Crystal	Symmetry	System	lab value	Functional	Remark	Calculated band gap [eV]
wurtsalt ZnZrN2	P3m1	-	-	HSE06	-	3.21
Tl2CaSiO4	C2221	-	-	HSE06	-	3.59
triclinic (NH4)3RbGe4Br12	P1	-	-	HSE06	-	2.21
monoclinic copper vanadium fluoride CuVF5	C2/c	-	-	r2SCAN	-	0.51
monoclinic BaMg3GeN4	Cm	-	-	HSE06	-	2.72
rhombohedral Li2BaNd2Sc2Te6	R-3m	-	-	r2SCAN	4f levels left out	0.00
rhombohedral Cs3Rb6Tl3Re12Te29Se	R3	-	-	HSE06	-	1.80
rhombohedral ZnGaSbTe	R3m	-	-	G0W0 with spin-orbit coupling	-	1.22
rhombohedral As2Te2Se	R-3m	-	As2Te2Se (amorphous): optical gap = 1.2 eV (absorption gap extrapolated to 0 K)	HSE06+D3	-	0.70
triclinic rhodium tantalum oxide RhTa13O34	P-1	-	-	HSE06	-	3.44
orthorhombic magnesium zinc vanadium oxide Mg2ZnV2O8	Cmce	-	-	HSE06	-	4.91
Li2PtO3	Fddd	-	Li2PtO3 (C2/m): band gap = 2.3 eV (UV-visible reflectance)	G0W0 with spin-orbit coupling	-	4.04
Zn2In3VO9	Cm	-	-	HSE06	-	3.47
tetragonal Cu2BeBS4	I-42m	-	-	r2SCAN	-	0.00
CaTa2O6	P-31m	-	CaTa2O6 (phase not stated): band gap = 4.0 eV	r2SCANh	-	5.66
trigonal strontium yttrium zirconium nitride Sr6Y2ZrN6	P-31m	-	-	r2SCAN	-	0.00
MgSc2O4	I-42d	no spin	-	r2SCAN+U	-	4.48
monoclinic chromium rhodium oxide CrRh3O6	Pc	-	-	HSE06	-	2.89
RhIrS3	Pca21	-	-	HSE06	-	1.16
rhombohedral cesium protactinium oxide CsPaO3	R-3	-	-	HSE06	-	5.54
AgNbO3	Pmc21	-	AgNbO3 (phase not stated): band gap = 2.8 eV (approximate)	an optimally tuned hybrid with spin-orbit coupling	-	4.27
monoclinic scandium hafnium sulfide Sc2HfS5	C2/m	-	-	HSE06	-	1.90
tetragonal sodium magnesium silicide Na2MgSi	P4/nmm	-	-	HSE06+D3	-	0.61
rhombohedral Ti5Ge2N8	R-3m	-	-	r2SCAN	-	0.00
trigonal Si3H4	P3	-	-	GW (G0W0 from r2SCAN)	-	3.24
monoclinic Na2Tl12TiNb6O24	C2/m	-	-	HSE06	-	3.30
hexagonal Ge9O3N10	P6_3/m	-	-	HSE06	-	3.79
hexagonal Dy2O3	-	-	Dy2O3 (Ia-3): band gap = 5.0 eV	DD-r2SCANH	4f levels left out	6.71
triclinic Li3ScTi4Co2Ni3Ge5	P1	-	-	HSE06	-	1.18
monoclinic zinc palladium platinum oxide Zn2PdPt2O8	C2/m	-	-	HSE06	-	0.96
orthorhombic silver magnesium fluoride AgMgF5	Imma	-	-	HSE06	-	3.45
cubic manganese platinum germanide MnPtGe	F-43m	-	-	r2SCAN	-	0.00